Simulation summary

| Formula | Symmetry | Functional | Bulk modulus B [GPa] | experimental value |
|---|---|---|---|---|
| Zr4Co2N | Fd-3m, no. 227 | DFT (r2SCAN) | 153 | - |
| Ru5Rh7 | Cmmm, no. 65 | r²SCAN+rVV10 | 316 | - |
| Sr2(CN2)F2 | Cmce, no. 64 | r²SCAN+rVV10 | 76 | - |
| Y5SiTe4 | C2/m, no. 12 | r²SCAN+rVV10 | 65 | - |
| Zr3O2 | R-3m | r²SCAN+rVV10 | 189 | - |
| Mg2Ag5Cd | C2/m, no. 12 | r²SCAN+rVV10 | 89 | - |
| NbMoO4 | Cmmm, no. 65 | DFT (r2SCAN) | 222 | - |
| La3IrGe2 | Pnma, no. 62 | DFT (PBEsol) | 62 | - |
| Al35ZrN36 | P3m1, no. 156 | DFT (r2SCAN) | 207 | - |
| Hf4N3 | R-3m, no. 166 | DFT (r2SCAN) | 236 | - |
| ScMoO3 | R-3, no. 148 | r²SCAN+U | 194 | - |
| Dy2InSe | P6_3/mmc, no. 194 | DFT (r2SCAN) | 69 | - |
| La2Pt3Si | Pmm2, no. 25 | r²SCAN+rVV10 | 115 | - |
| Cr3B2 | P4/mbm, no. 127 | DFT (r2SCAN) | 245 | - |
| NaErTi2O6 | Pmn2_1, no. 31 | DFT (r2SCAN) | 179 | - |
| Cu3HfTe4 | P-43m, no. 215 | DFT (r2SCAN) | 33 | - |
| Tb5SiTe4 | I4/m | r²SCAN+rVV10 | 68 | - |
| Bi4Ir6O19 | I23, no. 197 | DFT (r2SCAN) | 116 | - |
| Bi2SnTe4 | R-3m, no. 166 | r²SCAN+rVV10 | 34 | bulk modulus = 35 GPa (synchrotron powder XRD in a diamond anvil cell) |
| Cu4FeGe2S7 | C2, no. 5 | DFT (r2SCAN) | 83 | - |
| CsSc3Te4 | P6_3/mmc, no. 194 | r²SCAN+rVV10 | 47 | - |
| BaPd3In2 | P6/mmm, no. 191 | DFT (r2SCAN) | 87 | - |
| PrAgAl | Imm2 | DFT (r2SCAN) | 68 | - |
| Mn2HfSe6 | P-3m1 | r²SCAN+U | 24 | - |
| Rb4In2S5 | P-1, no. 2 | r²SCAN+rVV10 | 22 | - |
| In31MoTe16Se32 | Cm, no. 8 | r²SCAN+rVV10 | 18 | - |
| DyCd5 | Cmmm, no. 65 | DFT (r2SCAN) | 61 | - |
| Ca2Ni9Ga | Cmmm, no. 65 | DFT (r2SCAN) | 136 | - |
| SnV4O12 | C2/c, no. 15 | DFT (r2SCAN) | 61 | - |
| Ba2Ga3Ge | Fmmm, no. 69 | DFT (r2SCAN) | 45 | - |
| Mn3N4 | Pnma | DFT (r2SCAN) | 196 | - |
| La8P4S3 | C2/m, no. 12 | r²SCAN+rVV10 | 73 | - |